Relaxed structures from a DFT study of interstitial C in ZnS (F-43m)

They can include metastable forms and reference structures, such as a clean host or a free molecule. Learned potentials proposed many of the starting structures, and made any amorphous part.

A periodic cell (CS27Zn27, charge +2), relaxed in r2SCAN with forces of up to 0.24 eV/Å left:
55
Lattice="-8.0852 0 8.0852 0 8.0852 8.0852 -8.0852 8.0852 0" pbc="T T T"
Zn -2.571 2.611 0.08
Zn -2.597 0.153 2.63
Zn -5.398 7.944 2.58
Zn -5.378 2.752 2.671
Zn -2.689 5.368 2.686
S -4.014 4.039 4.026
S -6.726 6.679 4.006
S -9.346 9.486 4.072
Zn -10.706 5.578 5.171
Zn -8.146 7.948 5.338
Zn -5.368 9.806 5.318
Zn -5.377 0.153 5.369
Zn -2.662 2.739 5.385
Zn -8.064 2.751 5.359
Zn -5.362 5.378 5.372
Zn -2.588 7.955 5.418
Zn -0.07 5.615 5.562
S -6.707 4.039 6.721
S -9.469 6.67 6.741
S -3.99 6.676 6.743
S -12.082 9.484 6.739
S -9.363 12.135 6.729
S -6.833 9.139 6.841
Zn -8.055 5.361 8.048
Zn -5.355 2.734 8.075
Zn -13.643 5.583 8.103
Zn -5.319 7.962 8.138
Zn -10.769 8.106 8.054
Zn -8.047 10.758 8.054
Zn -10.713 13.461 8.105
Zn -8.117 0.158 8.152
S -12.077 6.668 9.349
S -6.754 6.699 9.444
S -9.406 9.426 9.395
S -4.057 9.473 9.381
S -6.719 12.136 9.365
S -9.407 14.868 9.424
S -9.37 4.036 9.457
S -14.755 9.488 9.484
S -12.087 12.131 9.454
Zn -5.169 5.613 10.651
Zn -8.089 13.462 10.729
Zn -8.059 8.125 10.763
Zn -10.75 10.748 10.754
Zn -16.067 10.816 10.849
S -11.946 9.11 11.957
S -9.37 6.699 12.067
S -6.74 9.496 12.08
S -9.453 12.131 12.094
S -12.077 15.03 12.066
S -14.635 12.461 12.297
C -13.522 11.716 13.372
S -12.436 12.425 14.489
S -9.442 9.474 14.766
S -14.851 15.045 14.841

A periodic cell (CS27Zn27, charge +4), relaxed in r2SCAN:
55
Lattice="-8.0852 0 8.0852 0 8.0852 8.0852 -8.0852 8.0852 0" pbc="T T T"
Zn -0.051 0.047 0.054
Zn -2.433 2.447 0.199
Zn -5.546 5.552 0.161
Zn -2.426 0.229 2.428
Zn -0.201 2.448 2.431
Zn -5.369 2.718 2.721
Zn -8.017 5.363 2.687
Zn -2.72 5.374 2.721
Zn -5.367 8.023 2.691
S -4.027 4.023 4.031
S -6.709 6.701 4.026
S -9.398 9.413 4.072
Zn -8.014 2.68 5.36
Zn -2.719 2.718 5.371
Zn -10.341 5.404 5.393
Zn -5.369 5.368 5.37
Zn -8.02 8.02 5.368
Zn -2.687 8.022 5.368
Zn -5.407 10.341 5.406
Zn -5.548 0.153 5.548
Zn -0.158 5.552 5.548
S -6.706 4.009 6.708
S -4.019 6.698 6.711
S -12.082 9.398 6.712
S -9.407 12.079 6.711
S -9.372 6.785 6.798
S -6.792 9.36 6.8
Zn -5.361 2.682 8.015
Zn -8.013 5.364 8.013
Zn -2.682 5.362 8.021
Zn -5.362 8.015 8.021
Zn -10.775 8.114 8.115
Zn -8.108 10.778 8.111
S -9.41 4.076 9.408
S -12.084 6.712 9.416
S -6.794 6.785 9.373
S -14.76 9.424 9.432
S -9.436 9.434 9.44
S -4.07 9.412 9.401
S -12.071 12.065 9.367
S -6.708 12.079 9.413
S -9.434 14.756 9.44
Zn -5.395 5.401 10.345
Zn -8.113 8.113 10.775
Zn -10.767 10.766 10.768
S -9.412 6.71 12.086
S -12.076 9.364 12.081
S -6.709 9.398 12.082
S -9.364 12.065 12.075
S -12.341 14.422 12.347
S -14.448 12.329 12.357
C -13.063 13.045 13.067
S -12.358 12.333 14.453
S -9.427 9.424 14.762
S -14.894 14.891 14.896

A periodic cell (CS27Zn27), relaxed in r2SCAN:
55
Lattice="-8.0852 0 8.0852 0 8.0852 8.0852 -8.0852 8.0852 0" pbc="T T T"
Zn -0.3 2.541 2.651
Zn -2.698 5.391 2.697
Zn -5.16 7.951 2.811
S -4.066 4.056 4.039
S -6.741 6.773 4.009
S -9.576 9.352 4.121
Zn -5.452 10.78 5.331
Zn -8.078 2.685 5.392
Zn -2.714 2.729 5.381
Zn -5.413 5.422 5.37
Zn -8.112 8.09 5.395
S -6.707 4.031 6.738
S -9.422 6.686 6.728
S -4.048 6.741 6.723
S -12.081 9.359 6.652
S -6.755 9.415 6.73
S -9.436 12.127 6.725
Zn -5.06 2.864 7.839
Zn -2.624 5.469 8.045
Zn -2.747 10.784 8.046
Zn -5.435 13.463 8.044
Zn -8.088 5.366 8.102
Zn -10.757 8.067 8.066
Zn -5.403 8.082 8.082
Zn -8.099 10.779 8.072
Zn -16.13 8.154 8.189
S -9.512 4.054 9.401
S -12.113 6.686 9.383
S -6.744 6.712 9.429
S -9.442 9.417 9.424
S -4.061 9.418 9.429
S -6.753 12.116 9.427
S -12.003 12.233 9.419
C -15.468 9.414 9.533
S -9.444 14.833 9.452
S -13.913 9.943 9.79
Zn -2.774 8.026 10.79
Zn -8.09 8.077 10.772
Zn -10.751 10.798 10.785
Zn -5.396 10.783 10.771
Zn -13.552 13.38 10.778
Zn -8.097 13.484 10.759
S -9.431 6.723 12.122
S -6.743 9.425 12.114
S -14.95 12.045 12.081
S -9.408 12.134 12.143
S -12.2 14.74 12.119
S -12.019 9.424 12.219
Zn -5.435 8.04 13.447
Zn -10.7 8.066 13.533
Zn -16.152 13.461 13.459
Zn -10.807 13.463 13.473
S -9.412 9.449 14.849
S -12.186 12.108 14.784
S -14.863 14.84 14.842

A periodic cell (CS27Zn27, atomic moments summing to 1.2 μB), relaxed in r2SCAN with forces of up to 0.30 eV/Å left:
55
Lattice="-8.0852 0 8.0852 0 8.0852 8.0852 -8.0852 8.0852 0" pbc="T T T"
Zn -0.164 2.648 2.665
Zn -5.386 2.702 2.698
Zn -8.081 5.395 2.689
Zn -2.647 5.36 2.73
Zn -5.131 7.912 2.851
S -6.725 6.752 4.03
S -4.043 4.046 4.053
S -9.491 9.4 4.08
Zn -8.078 2.694 5.385
Zn -2.653 2.725 5.37
Zn -5.399 5.402 5.384
Zn -13.504 8.092 5.435
Zn -8.09 8.101 5.387
Zn -2.684 8.07 5.401
Zn -5.439 10.806 5.378
S -6.724 4.039 6.738
S -9.41 6.712 6.723
S -4.05 6.736 6.737
S -12.024 9.416 6.666
S -6.744 9.429 6.739
S -9.416 12.139 6.741
Zn -5.12 2.883 7.893
Zn -13.509 5.43 8.086
Zn -8.08 5.392 8.098
Zn -2.686 5.404 8.071
Zn -10.739 8.071 8.076
Zn -5.393 8.096 8.089
Zn -0.221 8.131 8.145
Zn -8.085 10.789 8.088
S -14.007 9.229 9.196
S -9.475 4.071 9.399
S -12.023 6.645 9.419
S -6.739 6.739 9.435
S -9.426 9.43 9.437
S -4.046 9.433 9.436
S -6.736 12.129 9.439
C -15.632 9.424 9.482
S -12.072 12.18 9.468
S -9.507 14.776 9.484
Zn -5.432 5.378 10.796
Zn -8.082 8.091 10.789
Zn -2.749 8.072 10.817
Zn -10.754 10.787 10.79
S -9.413 6.733 12.145
S -6.73 9.432 12.135
S -14.89 12.078 12.077
S -9.42 12.14 12.143
S -12.085 9.463 12.187
S -12.186 14.802 12.157
Zn -16.128 13.487 13.49
Zn -10.798 13.481 13.476
S -9.493 9.478 14.78
S -12.18 12.152 14.808
S -14.888 14.882 14.887
Zn -10.826 10.818 16.153

A periodic cell (CS27Zn27, charge -2), relaxed in r2SCAN with forces of up to 0.13 eV/Å left:
55
Lattice="-8.0852 0 8.0852 0 8.0852 8.0852 -8.0852 8.0852 0" pbc="T T T"
Zn -0.367 0.393 0.354
Zn -2.963 0.105 2.962
S -6.692 6.723 3.935
S -4.015 4.018 4.022
S -9.434 9.446 4.063
Zn -5.345 5.413 5.333
Zn -8.04 8.054 5.31
Zn -10.803 10.752 5.435
S -9.359 12.036 6.63
S -6.691 4.059 6.698
S -9.397 6.705 6.663
S -3.951 6.716 6.692
S -12.163 9.356 6.708
S -6.659 9.373 6.655
S -7.805 14.605 7.828
Zn -8.048 5.398 8.044
Zn -10.776 8.054 8.04
Zn -5.318 8.06 8.039
Zn -13.389 10.816 8.044
Zn -8.018 10.761 8.015
Zn -10.431 13.616 7.98
Zn -10.781 2.7 8.086
S -12.11 6.636 9.327
S -6.599 12.011 9.345
S -11.981 12.148 9.307
S -9.405 4.036 9.404
S -6.661 6.701 9.396
S -9.358 9.363 9.366
S -4.063 9.448 9.436
S -14.765 9.527 9.441
S -9.777 14.945 9.777
Zn -7.943 13.626 10.373
Zn -13.422 8.04 10.649
Zn -10.688 10.787 10.687
Zn -13.337 13.423 10.701
Zn -8.089 2.702 10.78
Zn -10.762 5.416 10.769
Zn -8.033 8.052 10.781
Zn -5.429 10.745 10.818
S -11.999 9.338 12.004
S -14.676 11.998 11.987
S -9.301 12.153 11.964
S -9.319 6.635 12.122
S -6.703 9.349 12.179
S -12.255 14.778 12.257
Zn -10.692 13.423 13.325
Zn -10.655 8.033 13.426
Zn -13.359 10.673 13.358
Zn -8.041 10.829 13.381
Zn -15.794 13.43 13.419
Zn -13.751 15.887 13.768
S -11.977 11.997 14.666
C -14.645 14.423 14.663
S -9.439 9.532 14.753
Zn -13.399 13.422 15.798

A periodic cell (CS27Zn27, charge -1, atomic moments summing to 0.6 μB), relaxed in r2SCAN with forces of up to 0.17 eV/Å left:
55
Lattice="-8.0852 0 8.0852 0 8.0852 8.0852 -8.0852 8.0852 0" pbc="T T T"
Zn -0.276 0.415 0.276
Zn -2.826 0.06 2.83
S -4.013 4.032 4.016
S -6.712 6.716 3.982
S -9.423 9.448 4.052
Zn -5.346 5.401 5.345
Zn -8.049 8.077 5.343
Zn -10.785 10.775 5.415
S -6.699 4.042 6.697
S -9.396 6.708 6.681
S -3.982 6.72 6.712
S -12.143 9.376 6.7
S -6.681 9.406 6.682
S -9.372 12.087 6.668
S -7.616 14.677 7.623
Zn -5.333 2.705 8.033
Zn -8.049 5.389 8.047
Zn -10.775 8.058 8.039
Zn -8.043 10.775 8.045
Zn -10.644 13.495 8.046
Zn -10.784 2.717 8.095
Zn -5.345 8.077 8.05
S -12.132 6.65 9.319
S -9.408 4.047 9.41
S -6.682 6.707 9.398
S -9.375 9.369 9.381
S -4.046 9.444 9.424
S -12.038 12.104 9.36
S -6.659 12.08 9.376
S -14.756 9.525 9.474
S -9.625 14.881 9.623
Zn -8.043 13.495 10.632
Zn -13.437 8.02 10.682
Zn -10.714 10.748 10.715
Zn -13.383 13.446 10.716
Zn -8.094 2.716 10.784
Zn -10.761 5.423 10.763
Zn -8.037 8.059 10.779
Zn -5.407 10.769 10.789
S -12.029 9.323 12.031
S -14.69 12.011 12.011
S -9.354 12.107 12.036
S -9.314 6.648 12.136
S -6.696 9.376 12.149
S -12.149 14.782 12.151
Zn -10.681 8.02 13.436
Zn -13.376 10.678 13.374
Zn -8.036 10.787 13.417
Zn -15.849 13.391 13.435
Zn -10.714 13.445 13.379
Zn -13.6 15.966 13.605
C -14.499 14.485 14.5
S -12.01 12.012 14.691
S -9.474 9.523 14.76
Zn -13.433 13.39 15.851

A periodic cell (CS27Zn27, charge +1, atomic moments summing to 0.6 μB), relaxed in r2SCAN with forces of up to 0.18 eV/Å left:
55
Lattice="-8.0852 0 8.0852 0 8.0852 8.0852 -8.0852 8.0852 0" pbc="T T T"
Zn -0.23 2.648 2.686
Zn -2.669 5.362 2.696
Zn -5.077 7.797 2.976
S -4.045 4.043 4.04
S -6.764 6.732 4.042
S -9.505 9.356 4.065
Zn -2.678 2.703 5.356
Zn -5.4 5.399 5.373
Zn -2.627 8.048 5.437
Zn -8.103 8.091 5.416
Zn -5.451 10.783 5.377
S -6.754 4.052 6.718
S -9.445 6.713 6.728
S -4.049 6.729 6.724
S -12.089 9.397 6.683
S -6.752 9.415 6.739
S -9.428 12.115 6.72
Zn -5.035 3.016 7.747
Zn -2.633 5.444 8.037
Zn -2.769 10.788 8.049
Zn -8.093 5.412 8.091
Zn -10.754 8.088 8.084
Zn -5.395 8.085 8.081
Zn -0.117 8.108 8.133
Zn -8.092 10.78 8.08
Zn -5.442 13.472 8.071
S -9.478 4.04 9.375
S -12.094 6.684 9.405
S -6.747 6.731 9.424
S -9.436 9.424 9.431
S -4.06 9.422 9.428
S -6.746 12.11 9.433
S -12.034 12.205 9.432
C -15.487 9.381 9.47
S -9.468 14.803 9.473
S -13.945 9.736 9.678
Zn -5.451 5.36 10.771
Zn -2.783 8.042 10.789
Zn -8.09 8.082 10.776
Zn -10.735 10.79 10.783
Zn -5.39 10.782 10.775
Zn -8.093 13.452 10.76
S -9.426 6.716 12.122
S -6.743 9.427 12.112
S -14.9 12.066 12.078
S -9.432 12.139 12.146
S -12.203 14.777 12.136
S -12.045 9.437 12.211
Zn -8.083 10.769 13.444
Zn -5.443 8.074 13.468
Zn -16.15 13.476 13.477
Zn -10.818 13.477 13.473
S -9.444 9.471 14.82
S -12.19 12.13 14.796
S -14.868 14.866 14.872

A periodic cell (CS27Zn27, charge +3, atomic moments summing to 0.6 μB), relaxed in r2SCAN with forces of up to 0.10 eV/Å left:
55
Lattice="-8.0852 0 8.0852 0 8.0852 8.0852 -8.0852 8.0852 0" pbc="T T T"
Zn -0.022 0.017 0.024
Zn -5.481 5.483 0.081
Zn -2.44 2.451 0.19
Zn -2.428 0.21 2.43
Zn -0.192 2.45 2.438
Zn -5.392 2.722 2.722
Zn -8.025 5.359 2.687
Zn -2.726 5.401 2.728
Zn -5.368 8.026 2.691
S -4.029 4.024 4.032
S -6.712 6.702 4.028
S -9.407 9.416 4.075
Zn -8.022 2.676 5.364
Zn -2.719 2.721 5.394
Zn -10.413 5.398 5.385
Zn -5.371 5.368 5.374
Zn -8.025 8.023 5.372
Zn -2.687 8.025 5.369
Zn -5.397 10.422 5.4
Zn -5.474 0.068 5.475
Zn -0.077 5.481 5.482
S -6.708 4.01 6.713
S -4.022 6.702 6.715
S -12.096 9.405 6.714
S -9.413 12.094 6.718
S -9.378 6.776 6.79
S -6.781 9.37 6.787
Zn -5.361 2.675 8.024
Zn -8.02 5.365 8.021
Zn -2.683 5.359 8.027
Zn -5.367 8.022 8.026
Zn -10.788 8.107 8.108
Zn -8.104 10.788 8.107
S -9.42 4.082 9.42
S -12.102 6.717 9.42
S -6.787 6.778 9.38
S -14.765 9.41 9.424
S -9.432 9.429 9.433
S -4.073 9.418 9.411
S -12.079 12.067 9.374
S -6.715 12.095 9.417
S -9.42 14.758 9.424
Zn -5.386 5.394 10.414
Zn -8.108 8.108 10.788
Zn -10.771 10.764 10.773
S -9.415 6.717 12.104
S -12.085 9.368 12.089
S -6.712 9.405 12.099
S -9.371 12.068 12.084
S -12.344 14.489 12.348
S -14.503 12.354 12.371
C -13.06 13.063 13.06
S -12.372 12.36 14.505
S -9.421 9.411 14.768
S -14.872 14.871 14.875

A periodic cell (CS27Zn27, charge +2), relaxed in r2SCAN with forces of up to 0.11 eV/Å left:
55
Lattice="-8.0852 0 8.0852 0 8.0852 8.0852 -8.0852 8.0852 0" pbc="T T T"
Zn -2.708 5.387 2.691
Zn -5.44 2.737 2.754
S -6.756 6.769 4.02
S -4.059 4.073 4.056
S -8.882 10.321 4.316
C -7.884 11.716 4.512
Zn -5.409 5.422 5.391
Zn -2.7 8.013 5.394
Zn -0.246 5.283 5.53
Zn -5.204 10.602 5.475
Zn -2.793 2.896 5.56
Zn -7.838 8 5.583
S -6.751 4.043 6.709
S -9.439 6.793 6.667
S -12.107 9.39 6.67
S -4.102 6.762 6.787
S -6.713 9.52 6.837
S -9.607 12.176 7.042
Zn -5.374 2.678 7.981
Zn -8.079 5.437 8.004
Zn -10.79 8.094 8.079
Zn -5.408 8.126 8.148
Zn -5.431 13.472 8.07
Zn -2.848 5.47 8.245
Zn -8.146 10.821 8.216
S -14.749 9.197 9.175
S -9.463 4.08 9.31
S -12.112 6.686 9.381
S -6.788 6.753 9.439
S -4.051 9.528 9.45
S -9.467 9.39 9.463
S -12.222 12.079 9.476
S -6.744 12.159 9.472
S -9.425 14.871 9.478
Zn -8.073 2.527 10.124
Zn -2.999 7.87 10.509
Zn -5.374 5.513 10.731
Zn -13.45 8.031 10.726
Zn -8.136 8.078 10.828
Zn -10.795 10.767 10.781
Zn -8.118 13.467 10.814
S -14.536 11.688 11.66
S -9.451 6.673 12.144
S -12.098 9.327 12.095
S -6.766 9.423 12.126
S -9.452 12.104 12.119
S -12.141 14.84 12.15
Zn -10.75 13.467 13.438
Zn -5.466 8.091 13.474
Zn -8.102 10.777 13.465
S -14.86 14.676 14.699
S -9.46 9.402 14.783
S -12.146 12.152 14.771
Zn -8.132 7.949 15.98
Zn -10.795 10.788 16.073

A periodic cell (CS27Zn27, charge +2), relaxed in r2SCAN:
55
Lattice="-8.0852 0 8.0852 0 8.0852 8.0852 -8.0852 8.0852 0" pbc="T T T"
Zn -2.764 2.874 0.196
Zn -5.352 2.66 2.732
Zn -5.41 8.062 2.673
Zn -0.196 2.882 2.772
S -4.043 4.07 4.043
S -6.779 6.766 3.988
S -9.445 9.417 4.003
Zn -7.888 2.876 5.319
Zn -5.327 5.528 5.323
Zn -8.126 13.321 5.308
Zn -2.734 2.662 5.353
Zn -10.776 5.395 5.393
Zn -2.696 8.044 5.388
Zn -8.098 8.109 5.383
Zn -5.403 10.729 5.404
S -6.699 4.236 6.698
S -9.46 6.771 6.711
S -12.171 9.418 6.726
S -6.74 9.405 6.739
S -9.454 12.047 6.719
S -3.993 6.763 6.779
Zn -5.316 2.884 7.889
Zn -10.865 13.321 8.046
C -8.071 0.902 8.098
Zn -8.086 5.526 8.083
Zn -10.787 8.111 8.071
Zn -5.386 8.11 8.098
Zn -8.085 10.749 8.085
Zn -5.303 13.318 8.124
Zn -8.08 15.156 8.098
S -15.063 9.723 9.189
S -12.18 6.766 9.39
S -9.43 9.406 9.431
S -3.999 9.414 9.447
S -9.47 4.234 9.47
S -6.71 6.769 9.459
S -6.715 12.046 9.454
S -12.174 12.052 9.467
S -9.572 14.49 9.574
Zn -5.394 5.396 10.777
Zn -10.847 5.527 10.842
Zn -8.072 8.11 10.784
Zn -10.766 10.73 10.766
Zn -10.775 16.124 10.778
Zn -8.044 13.318 10.866
S -12.13 9.4 12.123
S -14.789 12.053 12.083
S -12.127 14.798 12.13
S -9.39 6.762 12.176
S -6.724 9.414 12.169
S -9.464 12.048 12.178
Zn -13.482 16.123 13.483
S -14.684 14.492 14.687
S -12.075 12.047 14.79
S -9.173 9.703 15.084

A periodic cell (CS27Zn27, atomic moments summing to 1.2 μB), relaxed in r2SCAN with forces of up to 0.13 eV/Å left:
55
Lattice="-8.0852 0 8.0852 0 8.0852 8.0852 -8.0852 8.0852 0" pbc="T T T"
Zn -0.034 0.012 0.04
Zn -2.731 2.699 0.038
Zn -2.753 5.352 2.746
Zn -10.808 8.099 2.739
Zn -8.11 10.789 2.74
Zn -5.473 8.067 2.776
S -4.098 4.013 4.102
S -6.819 6.715 4.115
S -9.445 9.426 4.09
Zn -5.392 0.024 5.414
Zn -10.758 5.4 5.412
Zn -5.45 5.381 5.441
Zn -10.809 10.759 5.422
Zn -8.126 8.1 5.482
Zn -2.754 8.077 5.455
S -6.609 9.464 6.64
S -9.475 12.2 6.697
S -6.793 4.025 6.786
S -4.092 6.707 6.791
S -9.501 6.752 6.817
S -12.144 9.432 6.803
Zn -7.796 11.137 7.779
Zn -5.431 2.704 8.134
Zn -13.471 5.445 8.085
Zn -8.131 5.402 8.13
Zn -5.438 8.082 8.13
Zn -10.81 13.49 8.141
Zn -10.906 8.109 8.271
S -8.591 9.269 8.845
S -9.472 4.032 9.481
S -12.21 6.698 9.531
S -6.717 6.661 9.495
S -14.858 9.42 9.485
S -4.079 9.425 9.466
S -12.114 12.084 9.461
S -6.705 12.204 9.469
S -9.461 14.829 9.477
C -9.95 9.201 9.808
Zn -10.848 10.637 10.811
Zn -5.43 10.77 10.801
Zn -13.43 13.443 10.808
Zn -8.143 13.473 10.825
Zn -8.112 8.015 10.867
S -14.84 12.15 12.147
S -9.485 12.075 12.118
S -9.506 6.725 12.162
S -12.197 9.384 12.199
S -6.784 9.426 12.156
S -12.133 14.821 12.169
Zn -13.414 10.854 13.435
Zn -8.093 5.451 13.458
Zn -8.137 10.787 13.503
S -14.844 14.849 14.84
S -9.472 9.423 14.86
S -12.125 12.156 14.855

A periodic cell (CS27Zn27, charge +2), relaxed in r2SCAN with forces of up to 0.22 eV/Å left:
55
Lattice="-8.0852 0 8.0852 0 8.0852 8.0852 -8.0852 8.0852 0" pbc="T T T"
Zn -2.938 0.269 2.934
Zn -7.985 5.317 3.671
S -4.112 4.111 4
S -9.397 9.45 4.035
S -6.586 6.898 4.351
Zn -5.374 0.122 5.275
Zn -2.777 2.7 5.285
Zn -10.847 5.47 5.529
Zn -8.135 8.167 5.513
Zn -8.065 2.634 5.571
Zn -5.289 5.39 5.559
S -9.447 12.107 6.552
S -12.137 9.467 6.711
S -6.713 4.048 6.819
S -9.454 6.787 6.811
S -3.953 6.779 6.84
S -6.691 9.465 6.766
Zn -13.343 5.613 7.855
Zn -15.975 8.126 7.946
Zn -8.252 10.686 7.868
Zn -10.776 13.321 7.952
Zn -10.757 2.732 8.126
Zn -8.088 5.421 8.114
Zn -5.398 8.086 8.125
Zn -10.813 8.159 8.113
Zn -13.437 10.786 8.132
S -6.805 12.243 9.054
S -9.01 14.434 9.234
S -9.435 4.071 9.448
S -12.157 6.773 9.431
S -6.744 6.766 9.449
S -14.807 9.411 9.449
S -9.438 9.502 9.434
S -4.103 9.514 9.443
S -12.07 12.145 9.455
C -7.902 13.287 9.848
Zn -8.075 2.725 10.737
Zn -5.391 5.41 10.74
Zn -5.491 10.909 10.737
Zn -10.792 5.431 10.761
Zn -13.461 8.113 10.815
Zn -8.096 8.131 10.759
Zn -10.758 10.82 10.83
S -9.448 6.78 12.086
S -6.79 9.54 12.086
S -14.793 12.12 12.079
S -12.125 14.817 12.122
S -12.103 9.442 12.15
S -9.569 12.023 12.457
Zn -8.076 5.408 13.339
Zn -13.471 10.805 13.446
Zn -10.761 8.098 13.477
S -14.781 14.872 14.63
S -9.451 9.368 14.928
S -12.145 12.105 14.856

A periodic cell (CS27Zn27, charge +2), relaxed in r2SCAN with forces of up to 0.13 eV/Å left:
55
Lattice="-8.0852 0 8.0852 0 8.0852 8.0852 -8.0852 8.0852 0" pbc="T T T"
Zn -2.677 0.081 2.673
Zn -5.293 2.684 2.695
Zn -8.322 5.529 2.916
S -4.031 4.078 4.025
S -6.722 6.697 4.031
S -9.351 9.445 4.04
Zn -2.924 2.436 5.085
Zn -5.303 0.152 5.247
Zn -5.412 5.368 5.418
Zn -8.085 8.011 5.384
S -6.753 4.03 6.721
S -9.457 6.704 6.713
S -3.989 6.667 6.731
S -6.699 9.323 6.711
S -12.077 9.471 6.749
S -8.567 12.405 7.29
Zn -8.055 0.128 8.021
Zn -10.918 7.904 8.045
Zn -5.409 2.726 8.06
Zn -8.087 5.394 8.068
Zn -5.351 8.014 8.088
Zn -8.241 10.14 8.114
C -7.143 12.55 8.249
Zn -2.797 5.575 8.328
S -9.436 4.043 9.396
S -12.28 6.599 9.377
S -6.728 6.709 9.424
S -14.806 9.463 9.425
S -4.04 9.452 9.38
S -12.099 12.096 9.42
S -9.645 9.175 9.513
S -9.372 14.923 9.451
S -7.212 11.731 9.74
Zn -8.07 2.752 10.729
Zn -10.779 5.4 10.693
Zn -13.498 8.064 10.722
Zn -8.086 7.994 10.817
Zn -10.838 10.729 10.809
Zn -13.454 13.474 10.768
S -6.761 9.475 12.043
S -9.468 6.667 12.142
S -12.175 9.364 12.127
S -14.8 12.124 12.104
S -12.096 14.862 12.064
S -9.529 12.085 12.165
Zn -7.895 5.546 13.374
Zn -13.477 10.772 13.442
Zn -10.778 8.079 13.461
Zn -8.093 10.782 13.464
Zn -10.842 13.487 13.464
S -14.78 15.107 14.649
S -9.47 9.454 14.785
S -12.164 12.127 14.773
Zn -13.572 13.573 15.879
Zn -10.786 10.831 16.118

A periodic cell (CS27Zn27, atomic moments summing to 1.2 μB), relaxed in r2SCAN with forces of up to 0.14 eV/Å left:
55
Lattice="-8.0852 0 8.0852 0 8.0852 8.0852 -8.0852 8.0852 0" pbc="T T T"
Zn -0.324 0.368 0.323
Zn -2.769 0.065 2.773
S -4.019 4.03 4.021
S -6.713 6.709 4.003
S -9.409 9.438 4.047
Zn -8.026 2.682 5.347
Zn -5.359 5.384 5.361
Zn -8.054 8.066 5.356
Zn -10.791 10.761 5.393
S -6.709 4.028 6.709
S -9.401 6.704 6.694
S -3.999 6.713 6.714
S -12.136 9.356 6.7
S -6.696 9.398 6.698
S -9.389 12.091 6.662
S -7.501 14.636 7.513
Zn -5.349 2.682 8.025
Zn -10.747 8.069 8.046
Zn -8.037 10.784 8.039
Zn -10.705 13.466 8.038
Zn -10.795 2.729 8.083
Zn -8.056 5.382 8.055
Zn -5.356 8.066 8.056
S -9.411 4.038 9.415
S -12.115 6.696 9.362
S -6.694 6.704 9.403
S -9.375 9.399 9.377
S -4.04 9.437 9.41
S -12.057 12.077 9.362
S -6.657 12.088 9.393
S -14.78 9.491 9.47
S -9.566 14.846 9.569
Zn -13.454 8.036 10.73
Zn -8.046 8.07 10.749
Zn -10.724 10.742 10.725
Zn -13.396 13.441 10.699
Zn -8.035 13.465 10.702
Zn -8.081 2.729 10.798
Zn -10.763 5.394 10.765
Zn -5.39 10.757 10.791
S -9.359 6.697 12.118
S -12.063 9.361 12.061
S -6.697 9.356 12.14
S -14.714 12.066 12.06
S -9.359 12.079 12.058
S -12.077 14.756 12.08
Zn -10.732 8.039 13.449
Zn -13.416 10.693 13.414
Zn -10.699 13.439 13.396
Zn -15.987 13.451 13.376
Zn -13.454 15.998 13.455
C -14.414 14.546 14.417
S -12.057 12.062 14.714
S -9.468 9.49 14.781
Zn -13.371 13.448 15.986
